First-principles data

Compound; Symmetry; Method; Computed minimum vertical band gap [eV]; observed
trigonal Al3GaN4; P3m1; DSH; 5.377; Al0.75Ga0.25N (alloy, wurtzite, P63mc): band gap = 5.25 eV (film, 300 K, deep-UV photoluminescence)